Sr11InSb9 (Iba2): theory against experiment

Density: calculated: r2SCAN+rVV10 5.04 g/cm³ | lab: 5.086 g/cm³ (orthorhombic, 120 K, X-ray density)
Volume: calculated: r2SCAN+rVV10 34.12 Å³/atom | lab: 33.80 Å³/atom (120 K, diffraction)